IrSn [Pm-3m, No. 221] | r2SCAN meta-GGA | volume 17 A^3/atom [experiment: IrSn (P63/mmc): volume = 19.05 Å³/atom (diffraction)]